DFT results

Lu2CdZn (space group Fm-3m); DFT (r2SCAN); calculated Eg: 0.0 eV
AlNaSiS4 (space group I-4, no. 82); hybrid DFT (HSE06); calculated Eg: 5.1 eV
Bi2Pb2Se5 (space group P-3m1, no. 164); hybrid DFT (HSE06); calculated Eg: 0.9 eV
Zn4Hg3 (space group R-3m, no. 166); DFT (r2SCAN); calculated Eg: 0.0 eV
fersmite (Nb2CaO6); DD-r2SCANH with spin-orbit coupling; calculated Eg: 6.2 eV
BiCs3 (space group Fm-3m, no. 225); DFT (r2SCAN); calculated Eg: 0.8 eV; vs observed: band gap = 0.55 eV (β)
double perovskite CuBiCs2Br6; hybrid DFT (HSE06); calculated Eg: 1.6 eV
Na2BrCl5 (space group C2/m, no. 12); DD-r2SCANH with spin-orbit coupling; calculated Eg: 4.1 eV
CaC2O2N2 (space group R32, no. 155); hybrid DFT (HSE06); calculated Eg: 5.4 eV
TiPbS3 (space group Pnma, no. 62); hybrid DFT (HSE06); calculated Eg: 1.2 eV
NaBaCO3F (space group P-6m2, no. 187); DFT (r2SCAN); calculated Eg: 4.1 eV
MnLiSb (space group F-43m, no. 216); hybrid DFT (HSE06); calculated Eg: 1.5 eV
LiSH (space group Ama2, no. 40); GW (G0W0@r2SCAN); calculated Eg: 6.3 eV
K3SBr (space group Pm-3m, no. 221); hybrid DFT (HSE06); calculated Eg: 2.7 eV
NaSc(SeO3)2 (space group Pnma); hybrid DFT (HSE06); calculated Eg: 5.4 eV; vs observed: optical gap = 5.5 eV (298 K, UV-vis diffuse reflectance)
Ca7H12Cl2 (space group P-6); GW (G0W0@r2SCAN); calculated Eg: 6.1 eV
CoScH3 (space group Cmcm, no. 63); DFT (r2SCAN); calculated Eg: 0.2 eV
MoTaKO6 (space group Cmm2, no. 35); DFT (LDA); calculated Eg: 1.5 eV
AlMgSiN3 (space group Cc, no. 9); DFT (PBEsol); calculated Eg: 4.0 eV
NaSb3O4I2 (space group P1); DFT (r2SCAN); calculated Eg: 2.6 eV
HfAuAl (space group Pnma); DFT (r2SCAN); calculated Eg: 0.0 eV
OsSnS (space group Pmn2_1, no. 31); DFT (PBEsol); calculated Eg: 0.5 eV
cubic KClO4 (space group F-43m, no. 216); hybrid DFT (HSE06); calculated Eg: 7.2 eV; vs observed: KClO4 (Pnma): band gap = 6.0 eV (approximate value)
SnGeF4 (space group P2/c, no. 13); hybrid DFT (HSE06); calculated Eg: 4.7 eV
SnNiPa (space group Pnma, no. 62); DFT (r2SCAN); calculated Eg: 0.1 eV
cubic NiP2 (space group Pa-3, no. 205); DFT (r2SCAN); calculated Eg: 0.0 eV; vs observed: NiP2 (monoclinic, C2/c): band gap = 0.5 eV (polycrystal, thermal gap, extrapolated to 0 K, resistivity versus temperature)
Al3NiLi2 (space group R-3m, no. 166); DFT (PBE); calculated Eg: 0.0 eV
ZnS (space group P3m1, no. 156); hybrid DFT (HSE06); calculated Eg: 3.4 eV; vs observed: ZnS (sphalerite, F-43m): band gap = 3.8 eV (p-type)
Lu2B (space group P-3m1, no. 164); DFT (r2SCAN); calculated Eg: 0.0 eV
KRbI2 (space group Fm-3m, no. 225); hybrid DFT (HSE06); calculated Eg: 4.5 eV
CsBF4 (space group P4/nbm, no. 125); DFT (r2SCAN); calculated Eg: 8.3 eV
CsBrF (space group I4/mmm, no. 139); DFT (r2SCAN); calculated Eg: 2.9 eV